A nanosheet of Br2GeLa2 (in-plane strain: +0.8%, biaxial) was studied in LDA, where its calculated direct band gap equals 0.399 eV.
ordered In0.5Ga0.5Se (P4/mmm, tetragonal) was studied in r²SCAN+D3(BJ), where its density of states within about 0.2 eV of the Fermi energy equals 0.360 states/eV per atom and its mean carrier speed at the Fermi energy equals 8.389 10⁵ m/s.
Within HSE06@PBE, O5PTa (C2/c, monoclinic) (under biaxial strain of -3.6% in the (100) plane) is found to have a calculated Eg of 5.68 eV.
TiVO4 (Cmmm) (-2.4% biaxial strain in the (100) plane) was studied in PBE+U, where its density of states within about 0.2 eV of the Fermi energy equals 0.362 states/eV per atom, its spin polarization near the Fermi level equals 100 % and its largest local spin magnetic moment μ_spin equals 1.048 Bohr magnetons.
Within HSE06@PBE, ordered GaSe0.5S0.5 (P3m1, trigonal) is found to have a calculated Eg of 2.02 eV.
Within PBEsol, NbO8Sn3 (R-3m, rhombohedral) (under 2.5 GPa) is found to have an a of 3.534 Å, a unit-cell parameter c of 35.90 Å, a theoretical density of 7.404 g/cm3, a mean distance to the closest neighbouring atom of 2.146 Å and a mean distance between the tin site and the 8 closest atoms of 2.214 Å.
GaInO4Zn (R3m, rhombohedral) (uniaxially strained by +0.5% along [11-20]) was studied in PBE (remark: doubtful), where its directionally averaged hole effective mass (harmonic mean) equals 0.983 m_0.
HfScSi4Ti2 (Pm, monoclinic) was studied in PET-OMAD-S (machine-learned potential), where its polycrystalline shear modulus in the Voigt-Reuss-Hill approximation equals 86.36 GPa and its VRH Young's modulus equals 213.2 GPa.
Within PBEsol, Cl3Cs4N3 (Cm, monoclinic) is found to have a calculated direct band gap of 2.351 eV.
CCrN2Nb2 (Immm, orthorhombic) (under biaxial strain of +2.4% in the (001) plane) was studied in PBEsol, where its cell volume per atom equals 10.3 Å³/atom.
Within PBE, PbSSeSn (Pmm2, orthorhombic) (shear strain of +3.6% between the [100] and [010] directions) is found to have a strain energy Es of 1.863 meV/atom and a shear stress of 0.596 GPa.
Within SevenNet-l3i5 (machine-learned potential), Au5PdSn2 (Pmm2, orthorhombic) (remark: doubtful: it relaxed to a cell whose proportions differ from the given one's by over 8%) is found to have an enthalpy of formation of -0.13 eV/atom.
high-temperature clinoenstatite (MgSiO3) (C2/c) was studied in SevenNet-0 (machine-learned potential), where its energy difference ΔE with respect to the Pbcn phase equals 1.09 meV/atom.
Within PBE, a nanosheet of S2Sn (εxx = +1.6%, other strain components zero, x ∥ shortest lattice vector) is found to have an ionisation energy of 6.86 eV.
ScTaO4 (Pnc2) (+0.8% uniaxial strain along [001]) was studied in MACE-MPA-0 (machine-learned potential), where its lowest zone-center optical phonon frequency (negative if imaginary) equals 122.9 cm⁻¹.
CoMnNi2 (Pmmm, orthorhombic) (uniaxially strained by -3.6% along [100], zero transverse strain) was studied in WC, where its net magnetization equals 0.00 μ_B/atom.
ZrSn2SiO8 (Cmm2) was studied in MACE-MPA-0 (machine-learned potential), where its polycrystalline shear modulus in the Voigt-Reuss-Hill approximation equals 102.4 GPa, its VRH Young's modulus equals 261.3 GPa, its Poisson's ratio from the Hill-averaged bulk and shear moduli equals 0.276, its speed of sound (longitudinal, polycrystalline) equals 7.536 km/s, its speed of sound (shear waves, polycrystal) equals 4.189 km/s and its ΘD (elastic) equals 615.4 K.
CoNiO2 (R-3m, rhombohedral) (uniaxially strained by +1.5% along [0001]) was studied in LDA, where its net magnetization equals 0.25 μ_B/atom.
Within PBEsol+SOC, ordered Sn0.5Ge0.5Se (R-3m, rhombohedral) (under biaxial strain of -0.5% in the (0001) plane) (remark: doubtful: so small a gap may close between the k-points) is found to have a calculated Eg of 0.05 eV.
Within PBE, RhCu3 (Cmmm) (+0.75% biaxial strain in the (001) plane) is found to have a density of states within about 0.2 eV of the Fermi energy of 0.760 states/eV per atom, a mean carrier speed at the Fermi energy of 3.727 10⁵ m/s and a strain energy Es of 0.711 meV/atom.
Within PBEsol, a nanosheet of Cl2N2SnZr is found to have a CBM depth below vacuum of 5.67 eV.
Within LDA, CCrNTi (P4/mmm, tetragonal) (uniaxially strained by -3% along [100], zero transverse strain) (remark: not the ground state; doubtful) is found to have a largest local spin magnetic moment μ_spin of 0.918 Bohr magnetons and a uniaxial tensile stress (negative in compression) of -13.41 GPa.
A nanosheet of MoS6TaZr (at the lattice parameters of MoZrTaSe6) was studied in LDA (VWN) (remark: doubtful), where its spin polarization near the Fermi level equals 8.98 %.
In experiments on ScCuO2 (R-3m), the volume is 12.75 Å³/atom (diffraction). Within PBEsol, delafossite ScCuO2 (R-3m) is found to have a cell volume per atom of 12.6 Å³/atom.